{"compound": "B3P2Sb", "space_group": "Imm2, #44", "system": "at 6 GPa", "method": "PET-OMat-S (machine-learned potential)", "mean atomic volume [A^3/atom]": 13}
{"compound": "InAl2N3", "space_group": "P-3m1, #164", "system": "+1% uniaxial strain along [1-100]", "method": "r2SCAN", "E_strain [meV/atom]": 1.101, "uniaxial stress (+ tensile, − compressive) [GPa]": 3.771}
{"compound": "Cd3Hg2S3Se2", "space_group": "R3m, #160", "method": "Stillinger-Weber (force field)", "wavenumber of the lowest-lying optical phonon at the Brillouin zone centre (negative if imaginary) [cm⁻¹]": 34.91}
{"compound": "Mg4O3F2", "space_group": "C2/m, #12", "method": "LDA", "remark": "doubtful: it includes the strain energy of another functional's geometry", "formation energy per atom [eV atom⁻¹]": -3.3}
{"compound": "Cd2PbO4", "space_group": "C2/m", "method": "PBEsol", "hole effective mass m_h* harmonically averaged over directions [m0]": 1.142, "shear modulus (VRH average) [GPa]": 21.55, "Young's modulus E in the Hill approximation [GPa]": 58.79, "isotropic aggregate V_P [km/s]": 3.502}
{"compound": "V2MoSi2", "space_group": "P4/mbm, #127", "method": "PBEsol", "formation energy per atom [eV atom⁻¹]": -0.5}
{"compound": "calcium pyrovanadate", "space_group": "P-1, #2", "method": "PBEsol", "computed VBM–CBM gap [eV]": 2.9, "experiment": "band gap 2.67 eV (powder, UV-visible absorption edge)"}
{"compound": "In2Al2PAs3", "space_group": "P3m1, #156", "method": "PBEsol", "wavenumber of the lowest-lying optical phonon at the Brillouin zone centre (negative if imaginary) [cm⁻¹]": 39.90}
{"compound": "KAgSnCl6", "space_group": "P312, #149", "method": "PET-OMat-S (machine-learned potential)", "remark": "without LO-TO splitting", "ω_max(Γ) [cm⁻¹]": 274}
{"compound": "lithium gallate", "space_group": "I-42d, #122", "method": "BLYP", "computed E_g (direct) [eV]": 3.480, "experiment": "LiGaO2 (Pna21): band gap 5.6 eV (powder, optical band gap)"}
{"compound": "Li2ThBr2I4", "space_group": "C2/m, #12", "method": "PET-MAD-S 1.6 (machine-learned potential)", "remark": "without LO-TO splitting", "ω_max(Γ) [cm⁻¹]": 270}
{"compound": "gallium vanadate", "space_group": "Cmcm, #63", "method": "PBEsol", "wavenumber of the lowest-lying optical phonon at the Brillouin zone centre (negative if imaginary) [cm⁻¹]": 148.9, "mean electronic dielectric constant ε_∞": 4.454, "κ_l,avg (300 K) [W m-1 K-1]": 11.75, "isotopically pure lattice thermal conductivity κ_pure at 300 K, averaged over x, y and z [W m-1 K-1]": 11.81, "long-wavelength index of refraction (isotropic average)": 2.110}
{"compound": "In3Al4P4As3", "space_group": "R3m", "system": "at 1 GPa", "method": "r2SCAN", "mean atomic volume [A^3/atom]": 23}
{"compound": "BaMgS2", "space_group": "Cmcm, #63", "method": "HSE06", "cell parameter a [Å]": 4.140, "unit-cell edge length b [Å]": 14.14, "unit-cell edge length c [Å]": 7.177, "ρ_calc [g/cm3]": 3.570, "average nearest-neighbor distance [Å]": 2.622}
{"compound": "LaAg2HgSi", "space_group": "I4mm", "method": "r²SCAN+SOC", "mean atomic volume [A^3/atom]": 22}
{"compound": "InGaAsBi", "space_group": "P3m1, #156", "method": "HSE06", "formation energy per atom [eV atom⁻¹]": -0.2}